Simulation summary

YSc3InN5 [I4mm]; GGA-PBEsol; lattice constant a 3.256 Å; c 22.91 Å
ZrAl3 [C2/m], Ge substituting for Al (site 3 of 3), 1 in 24; r²SCAN; lattice constant a 5.641 Å; b 5.640 Å; c 9.093 Å; mean distance between the dopant and its 12 nearest neighbours 2.912 Å; ΔV_atom/V_atom -0.071 %
ordered Mg0.125Cd0.25Zn0.625O [P3m1]; GGA-PBEsol; lattice constant a 3.301 Å; c 21.65 Å
Al3As2Sb [P3m1]; GGA-PBEsol; lattice constant a 4.129 Å; c 10.12 Å
NaGe3P3 [Pmc2_1], silicon substitutional on phosphorus (site 1 of 3), 1 in 12; GGA-PBE; lattice constant a 3.699 Å; b 8.092 Å; c 10.91 Å; mean distance between the dopant and its 3 nearest neighbours 2.436 Å; ΔV_atom/V_atom -1.194 %
tetragonal WSi2 [I4/mmm], under -0.5% of biaxial strain in the (001) plane; GGA-PBEsol; lattice constant a 3.188 Å; c 7.846 Å [measured: unstrained WSi2 (tetragonal, I4/mmm): a = 3.21, c = 7.829 Å]
Cu2NCl [C2]; GGA-PBEsol; lattice constant a 4.974 Å; b 5.033 Å; c 5.364 Å; D_calc 4.587 g cm⁻³; average nearest-neighbour interatomic distance 1.932 Å; angle between the a and c axes of the conventional cell 107.9 deg
KLaTi2O6 [Fm-3m]; GGA-PBE; lattice constant a 7.863 Å; D_calc 5.052 g cm⁻³; average nearest-neighbour interatomic distance 2.129 Å; avg. distance from Ti to its 6 NNs 1.966 Å
K2NiO2 [I4/mmm]; GGA-PBE; lattice constant a 4.017 Å; c 12.80 Å; D_calc 2.714 g cm⁻³; average nearest-neighbour interatomic distance 2.119 Å; avg. distance from K to its 5 NNs 2.831 Å [measured: a = 3.953, c = 12.838 Å (diffraction)]
TiRu2Al [P4/mmm], silver substitutional on ruthenium, 12.5% Ag; GGA-PBEsol; lattice constant a 3.041 Å; c 6.013 Å; mean distance between the dopant and its 8 nearest neighbours 2.698 Å; ΔV_atom/V_atom 1.730 %
In5AlP5As [P3m1], cadmium substitutional on aluminum, 1 in 4; GGA-PBEsol; lattice constant a 4.138 Å; c 20.32 Å; mean distance between the dopant and its 4 nearest neighbours 2.559 Å; ΔV_atom/V_atom 0.631 %
Na2PtO3 [Fddd]; GGA-PBE; lattice constant a 6.466 Å; b 9.070 Å; c 19.02 Å [measured: a = 6.282, b = 9.062, c = 18.838 Å (diffraction, on the paper's own axes)]
VCo2Si [Fm-3m]; GGA-PBE; lattice constant a 5.670 Å; D_calc 7.176 g cm⁻³; average nearest-neighbour interatomic distance 2.455 Å; shortest nearest-neighbor distance 2.455 Å [measured: a = 5.657 Å (Heusler)]
SiO2, (0001)-oriented slab, about 7 Å thick; GGA-PBEsol; lattice constant a 4.947 Å; b 8.569 Å; average nearest-neighbour interatomic distance 1.589 Å; z_max − z_min of the atomic positions 6.420 Å
ordered Ti2In0.5Al0.5C [P-6m2], sulfur substitutional on carbon, 1 in 8; GGA-PBEsol; lattice constant a 3.106 Å; c 13.81 Å; mean distance between the dopant and its 6 nearest neighbours 2.260 Å; ΔV_atom/V_atom 2.056 %
NbS2 [P6_3/mmc]; PBE+D3(BJ); lattice constant a 3.302 Å; c 11.53 Å [measured: a = 3.33, c = 11.95 Å (X-ray diffraction)]
SiC [Imm2]; GGA-PBEsol; lattice constant a 3.090 Å; b 9.354 Å; c 4.508 Å; D_calc 3.066 g cm⁻³; average nearest-neighbour interatomic distance 1.754 Å; avg. distance from C to its 4 NNs 1.812 Å [measured: SiC (2H wurtzite, P63mc): density 3.2 g/cm³ (single crystal, X-ray density, X-ray diffraction)]
HfW2TiO8 [Pmmm]; GGA-PBE; lattice constant a 2.964 Å; b 6.776 Å; c 6.987 Å; D_calc 8.543 g cm⁻³; average nearest-neighbour interatomic distance 2.014 Å; avg. distance from W to its 6 NNs 2.026 Å
TaMo4 [I4/m], titanium substitutional on tantalum, 1 in 5; DFT-LDA; lattice constant a 7.011 Å; c 3.135 Å; mean distance between the dopant and its 8 nearest neighbours 2.724 Å; ΔV_atom/V_atom -0.593 %
ScCd3 [P6_3/mmc]; GGA-PBE; lattice constant a 6.397 Å; c 4.903 Å [measured: a = 6.33, c = 4.853 Å (diffraction)]
Zr2Si [I4/mcm], Ge substituting for Si, 1 in 8; GGA-PBEsol; lattice constant a 6.553 Å; c 5.279 Å; mean distance between the dopant and its 10 nearest neighbours 2.785 Å; ΔV_atom/V_atom 0.390 %
K2WCl6 [Fm-3m]; GGA-PBE; lattice constant a 9.990 Å; D_calc 3.163 g cm⁻³; average nearest-neighbour interatomic distance 2.638 Å; mean nearest-neighbour distance of Cl 2.382 Å [measured: a = 9.88 Å (K2PtCl6 type)]
Ti2CN [R-3m], sulfur substitutional on nitrogen, 1 in 7; r²SCAN; lattice constant a 3.061 Å; c 15.07 Å; mean distance between the dopant and its 6 nearest neighbours 2.332 Å; ΔV_atom/V_atom 4.037 %
TiSiC2 [P6_3mc]; GGA-PBEsol; lattice constant a 3.169 Å; c 10.64 Å; D_calc 3.589 g cm⁻³; average nearest-neighbour interatomic distance 1.928 Å; shortest nearest-neighbor distance 1.902 Å
rutile SnO2; GGA-PBE; lattice constant a 4.828 Å; c 3.238 Å; D_calc 6.632 g cm⁻³; average nearest-neighbour interatomic distance 2.089 Å; shortest nearest-neighbor distance 2.089 Å [measured: a = 4.737, c = 3.186 Å (rutile, 298 K), density 6.99 g/cm³]
InGa2As3 [Cm], lead substitutional on gallium (site 2 of 2), under +0.8% of biaxial strain in the (10-10) plane ({211} on the underlying cubic axes), 1 in 8; GGA-PBEsol; lattice constant a 7.227 Å; b 4.137 Å; c 10.17 Å; mean distance between the dopant and its 4 nearest neighbours 2.723 Å; ΔV_atom/V_atom 2.314 %
PbSi4CGe4 [Imm2], antimony substitutional on germanium (site 1 of 4), 25% Sb; r²SCAN; lattice constant a 3.515 Å; b 3.894 Å; c 33.50 Å; mean distance between the dopant and its 2 nearest neighbours 2.554 Å; ΔV_atom/V_atom 11.34 %
ordered Ta0.5Nb0.5N [P321]; GGA-PBEsol; lattice constant a 5.189 Å; c 5.782 Å; D_calc 11.15 g cm⁻³; average nearest-neighbour interatomic distance 2.075 Å; avg. distance from Nb to its 3 NNs 2.114 Å
ordered Hf0.25Zr0.75O2 [Pmm2], tin substitutional on zirconium (site 1 of 2), 1 in 6; GGA-PBEsol; lattice constant a 3.607 Å; b 7.111 Å; c 5.198 Å; mean distance between the dopant and its 4 nearest neighbours 2.011 Å; ΔV_atom/V_atom 0.837 %
Sn3STe2 [P-3m1], indium substitutional on tin (next to 6 Te), 1 in 12; GGA-PBE; lattice constant a 4.377 Å; c 10.80 Å; mean distance between the dopant and its 6 nearest neighbours 3.196 Å; ΔV_atom/V_atom -0.297 %
CsBi2 [Fd-3m]; GGA-PBEsol; lattice constant a 9.638 Å [measured: a = 9.76 Å (C15 Cu2Mg type)]
BiSbTe3, two-dimensional (2D) nanosheet; GGA-PBEsol; lattice constant a 4.278 Å; b 7.419 Å; z_max − z_min of the atomic positions 7.436 Å